According to HSEsol, the Nb-Co-Al compound Nb2Co3Al (space group #194) has a calculated bandgap of 0.00 eV.

According to vdW-DF3-opt2, the (1 1 0) facet of V-Mo-Pd compound V2MoPd (space group #123) (t_film = 10.8 Å) has a work function Φ of 4.82 eV.

At the HSE06 level, the Cr-Pd-Ag compound CrPdAg2 (space group #123) shows a total magnetic moment per atom of 1.15 μB/atom.

According to HSE06, the (11-20) facet of Ag-Cu compound Ag3Cu2 (space group #166) (t_film = 11.1 Å) has a calculated bandgap of 0.00 eV.

At the rVV10+U level, Mg3MnO4 (magnesium manganese oxide) (space group #65) shows a calculated largest spacing between adjacent energy levels near the Fermi level of 2.830 eV and a calculated energy of the lowest unoccupied state relative to the highest occupied state of 2.830 eV.

At the MACE-MPA-0 (machine-learned potential) level, the Sc-Cu-Al-In compound ScCuAlIn (space group #47) shows a V/N of 18.0 Å³/atom.

According to HSE06, a (11-20) slab of Rh-Co-Pt compound RhCo3Pt (with a thickness of about 8 Å) has a total magnetic moment per atom of 1.52 μB/atom.

At the r2SCAN+rVV10 level, Zr2VMnGe2 (space group P-4m2) (remark: doubtful) shows a density of electronic states g(E) within roughly 0.4 eV on either side of the Fermi level of 0.481 states/eV per atom, a spin polarisation in the vicinity of the Fermi level of -1.48 % and a largest local spin magnetic moment μ_spin of 3.351 Bohr magnetons.

According to HISS, HfPt2O6 (hafnium platinum oxide) (space group #162) (remark: doubtful) has a directionally averaged hole effective mass (harmonic mean) of 1.919 mₑ.

At the mBEEF level, FeSn2 (space group I4/mcm) (remark: not the ground state) shows a total magnetic moment per atom of 0.70 μB/atom.

At the PBEsol level, NbWSi2C4 (space group #156) shows a density of electronic states g(E) within roughly 0.2 eV on either side of the Fermi level of 0.352 states/eV per atom, a shear modulus (VRH average) of 54.17 GPa, an E_VRH of 150.3 GPa, an elastic tensor component C11 of 366.1 GPa, an elastic tensor component C12 of 125.1 GPa and an elastic tensor component C13 of 140.9 GPa.

According to PBEsol, Ga substituting for Pt in BaPtCu (space group P-6m2) (1 in 8) has a density of electronic states g(E) within roughly 0.4 eV on either side of the Fermi level of 0.464 states/eV per atom.

At the r2SCANh level, β-Ga2Se3 shows a calculated largest spacing between adjacent energy levels near the Fermi level of 2.209 eV and a calculated energy of the lowest unoccupied state relative to the highest occupied state of 2.209 eV. In experiments on it, the band gap is 2.28 eV (optical absorption edge).

According to PBEsol, a neutral V(O) center (2-fold site) in RbNaTa2O6 (rubidium sodium tantalum oxide) (space group #123) (30 atoms per supercell) (remark: doubtful: the moment doesn't fit the electron count, so bands are partly filled on this k-mesh) has a cell spin magnetic moment of 0.670 Bohr magnetons and a largest local spin magnetic moment μ_spin of 0.036 Bohr magnetons.

According to LDA, the (110) surface of Ti3Co2Cu (space group P4/mmm) (4.2 Å film) (remark: doubtful: it includes the strain energy of another functional's geometry) has a surface energy σ of 2.23 J/m².

According to PBEsol, the Ru-Co-Au compound Ru4Co4Au (space group #139) has a ΔE_f of 0.22 eV/atom.